Calculations on hexagonal Cs2BO3 [P6_3/mmc] with r²SCAN shifted to the HSE06 gap yield a direct-transition absorption coefficient α(589 nm) of 12 per μm.
Calculations on tetragonal LaPtGeSi2 [I4mm] with r2SCAN yield a Si-site field-gradient asymmetry parameter of 0.03.
Calculations on Li on Zn's site in BaZn(CO3)F2 [P63/m] (in the growth that favours it most) with r²SCAN with HSE06 band edges (remark: further charges may be stable) yield a defect formation energy E^f for a mid-gap Fermi level of -0.52 eV.
Calculations on LiI [Fm-3m] with PBE (remark: without LO-TO splitting) yield an ω_max(Γ) of 117 1/cm. Experiment gives LiI (Fm-3m) a highest zone-centre phonon of 144 cm⁻¹ (film, far-infrared transmission).
Calculations on CaCuScTe3 [P21/m] with HSE06+SOC yield a ratio of electrical conductivity to relaxation time at 300 K without doping of 2.4e-06 ×10¹⁸ per Ω m s.
With r²SCAN+rVV10 with HSE06 band edges, we obtain for TiAl(101) on Si3N4(10−10) (α-silicon nitride structure) an electron Schottky barrier of 3.50 eV.
With r²SCAN with HSE06 band edges, we obtain for interstitial Zn in orthorhombic ZnSeO3 (zinc selenite) [Pnma] (in the growth that favours it most) (remark: further charges may be stable) a defect formation energy ΔH_D,q (q = +2, E_F = E_V) of -0.67 eV.
Calculations on orthorhombic Y2Fe5Si4 [Fmmm] with r²SCAN+SOC yield a MCA constant of 0.22 MJ/m³ and a magnetic anisotropy ΔE of 0.046 meV per magnetic atom.
Calculations on triclinic Na6OsO6(O2) [P-1] with r2SCAN yield an energy above the hull (EAH) of 12 meV per atom, an E_coh of 3.94 eV/atom, a crystal density of 4.10 g/cm3 and a ΔH_f (incl. SOC) of -1.455 eV/atom.
With r2SCAN, we obtain for monoclinic La11Y5O24 [C2] a polaron-renormalized hole effective mass of 5.3 m₀.
With r²SCAN+SOC, we obtain for monoclinic Cr2HfS4 [C2/m] a MCA constant of 0.22 MJ/m³, a magnetic anisotropy ΔE of 0.087 meV per magnetic atom, a magnetocrystalline anisotropy field μ₀H_A of 0.82 T, a magnetic hardness parameter κ of 0.79 and a theoretical maximum energy product of 87 kJ/m³.
With r2SCAN, we obtain for a Co interstitial defect in amorphous Zr0.3333O0.6667 (mean over sites) (remark: the same calculation in HSE06 failed its lab check; a learned potential made the glass) a (+2/+4) thermodynamic transition level above the valence band edge of 0.65 eV.
With r²SCAN with HSE06 band edges, we obtain for Ir replacing Ge in zincblende Ge0.5Si0.5 [F-43m] (in the growth that favours it most) a defect formation energy ΔH_D,q (q = -1, E_F = E_V) of 2.77 eV.
Calculations on the 193Ir Mössbauer spectrum of TiRhIrCu [Pmmm] with r2SCAN yield a ΔE_Q(Ir) of -2.36 mm/s, a V_zz(Ir) of -13.6 ×10²¹ V/m² and an Ir-site field-gradient asymmetry parameter of 0.88.
Calculations on n-type carriers in rhombohedral CdIn4As4S [R3m] with r²SCAN+SOC (remark: The undoped crystal's own electrons and holes change the coefficient by 10 μV/K or more up to 10¹⁸ per cm³ at 600 K and up to 10¹⁸ at 900 K, and the second set's often at heavier doping and lower temperature too. Those values hang on the gap, and on giving electrons and holes the same relaxation time. r2SCAN usually makes a gap too narrow. HSE06 gives these bands a gap of 0.39 eV) yield a (PF/τ)_max (300 K, abs(S) ≥ 100 μV/K) of 0.55 ×10¹⁰ W/(m K² s).
With r2SCAN, we obtain for a neutral Pt vacancy defect in L11 PtCu (Pt-rich) (remark: ends as Cu on Pt's site beside a vacancy of Cu) a formation energy E_f of 1.33 eV.